DFT results

Crystal	Symmetry	Case	experiment	Functional	Remark	Result
Pt<sub>3</sub>Se<sub>4</sub>Te<sub>2</sub>(010) surface	#12	3.9 Å thin film	-	r2SCAN+rVV10	-	electronic density of states near the Fermi level (within about 0.2 eV) 0.156 states/eV per atom
α-GeS	-	2D sheet, thickness of 5 layers	GeS (orthorhombic layered, Pnma): ionisation energy = 5.74 eV (XPS)	HSE06@PBE	-	ionisation energy 5.37 eV
Al<sub>5</sub>CuNiPt<sub>2</sub>	#156	-	-	DFT (PBEsol)	-	mean atomic volume 16.1 Å³ per atom
WTaGeSi<sub>3</sub>	#38	-	-	SevenNet-l3i5 (machine-learned potential)	without LO-TO splitting	top zone-centre optical mode 421 cm^-1
Al<sub>5</sub>Ni	#12	biaxial ε<sub>∥</sub> = +4.5% in (001) ∥ {111}_cubic	-	DFT (PBEsol)	-	lattice constant a 4.927 Å; b-axis lattice constant 8.696 Å; lattice parameter c 4.581 Å
PbZnTe2	P63mc	-	-	PBE+D3(BJ)	-	calculated lowest direct band-gap energy E<sub>dir</sub> 0.855 eV
brookite (TiO<sub>2</sub>)	-	-	volume = 10.72 Å³/atom (diffraction)	MACE-MPA-0 (machine-learned potential)	-	mean atomic volume 11.1 Å³ per atom
Hg<sub>3</sub>Cd<sub>2</sub>Se<sub>2</sub>Te<sub>3</sub>	#8	neutral fluorine interstitial (F<sub>i</sub>), 30-atom supercell, referenced to the pure elements	-	RPBE	doubtful: it includes the strain energy of another functional's geometry	defect formation energy -1.82 eV
GeSe<sub>2</sub>	-	aluminum-on-germanium substitution (Al<sub>Ge</sub>) in a sheet, doped with 25% aluminum	-	DFT (PBE)	-	thickness t measured between outermost atomic centres 3.169 Å; doped-site bond distance d<sub>avg</sub>, averaged over the 4 nearest neighbours 2.418 Å; ΔA<sub>atom</sub>/A<sub>atom</sub> -2.263 %
SnTiPb<sub>2</sub>O<sub>6</sub>	#25	neutral oxygen vacancy (V<sub>O</sub>) (site 4 of 5), 30-atom supercell, referenced to the pure elements	-	DFT (PBE)	-	defect formation energy 2.94 eV
B11 AgZr	#129	-	-	DFT-LDA	-	electronic density of states near the Fermi level (within about 0.2 eV) 0.563 states/eV per atom; mean Fermi velocity ⟨v<sub>F</sub>⟩ 4.789 10⁵ m/s
YBe<sub>2</sub>N<sub>2</sub>Br	#187	tellurium-on-bromine substitution (Te<sub>Br</sub>), 1/4 substitution	-	DFT (r2SCAN)	-	lattice constant a 3.097 Å; lattice parameter c 9.077 Å; doped-site bond distance d<sub>avg</sub>, averaged over the 2 nearest neighbours 2.403 Å; volumetric strain based on volume per atom 0.420 %